Simulation summary

Crystal & Symmetry & System & Method & Result & experiment \\
\hline
rhombohedral AlSiTe & R$\bar{3}$m, #166 & - & optB88-vdW & computed smallest direct gap 1.142 eV & - \\
orthorhombic SiCl$_3$Br & Pmn2$_1$, #31 & - & HSE06+D3(BJ) & computed smallest direct gap 6.433 eV & - \\
Ca2InO3Cl & P4/nmm & - & HSE06 hybrid DFT & computed smallest direct gap 4.777 eV & - \\
orthorhombic SrPb$_2$F$_6$ & Immm, #71 & - & HISS+SOC & computed smallest direct gap 6.473 eV & - \\
monoclinic CdInGaSe$_2$Te$_2$ & C2, #5 & +2.4% uniaxial strain along [001], other dimensions held & DSH & computed smallest direct gap 2.021 eV & - \\
monoclinic CsBr$_2$ & C2/m, #12 & - & HSE06 hybrid DFT & computed smallest direct gap 2.772 eV & - \\
trigonal Hf$_2$N$_2$S & P$\bar{3}$m1, #164 & - & HSE06 hybrid DFT & computed smallest direct gap 2.786 eV & - \\
Al2GaP3 & P3m1 & - & HSE06 hybrid DFT & computed smallest direct gap 3.027 eV & - \\
HfPbGe2O8 & Pmmm & - & HSE06 hybrid DFT & computed smallest direct gap 2.142 eV & - \\
monoclinic SrLi$_2$GeS$_2$Se$_2$ & C2, #5 & - & r²SCAN+D3(BJ) & computed smallest direct gap 2.029 eV & - \\
tetragonal MgC$_2$ & P4$_2$/mnm, #136 & - & M06-2X & computed smallest direct gap 6.752 eV & - \\
monoclinic Cd$_6$Se$_4$TeS & Cm, #8 & - & HSE06 hybrid DFT & computed smallest direct gap 1.209 eV; directional harmonic mean hole mass ⟨1/m$_h$*⟩⁻¹ 0.304 m_e & - \\
Ga3AlPAs3 & Pmm2 & +1% biaxial strain in the (001) plane & revM06 & computed smallest direct gap 3.175 eV & - \\
LaBiO4 & C2/c & - & DFT-LDA & computed smallest direct gap 1.035 eV & - \\
2H-CuAlO$_2$ & - & -0.8% biaxial strain in the (10-10) plane & r2SCAN meta-GGA & computed smallest direct gap 2.792 eV & - \\
tetragonal ordered Ba$_{0.8}$Ca$_{0.2}$Te & I4/mmm, #139 & - & PBEsol+D3(BJ) & computed smallest direct gap 1.452 eV & - \\
monoclinic Na$_2$CuAg$_3$Cl$_6$ & C2, #5 & - & HSE06 hybrid DFT & computed smallest direct gap 2.706 eV & - \\
monoclinic AuS & C2/m, #12 & -1.5% biaxial strain in the (100) plane & B3PW91 & computed smallest direct gap 2.697 eV & - \\
Cd5MgSe4Te2 & P3m1 & - & r²SCAN-L & computed smallest direct gap 0.558 eV & - \\
beta-SrGeP$_2$O$_8$ & - & - & HSE06 hybrid DFT & computed smallest direct gap 6.731 eV & - \\
hexagonal LiO & - & - & DFT (PBEsol) & computed smallest direct gap 2.124 eV & optical gap 3.0 eV (powder, 295 K, UV/Vis diffuse reflectance) \\
tetragonal Zn$_3$SSe$_2$ & I$\bar{4}$m2, #119 & - & HSE06 hybrid DFT & computed smallest direct gap 2.664 eV & - \\
trigonal Al$_2$BP$_2$As & P3m1, #156 & +0.5% biaxial strain in the (0001) plane & HSE06 hybrid DFT & computed smallest direct gap 2.016 eV & - \\
wurtzite AlP & P6$_3$mc, #186 & - & PBEsol+D3 & computed smallest direct gap 2.373 eV & AlP (cubic, F-43m): smallest direct gap 3.6 eV (4.2 K, at Γ point) \\